C6H18Cl2N6Pt (P21/c): theory against experiment

Volume
- measured: 9.57 Å³/atom (120 K, diffraction)
- calculated, r2SCAN+rVV10: 9.16 Å³/atom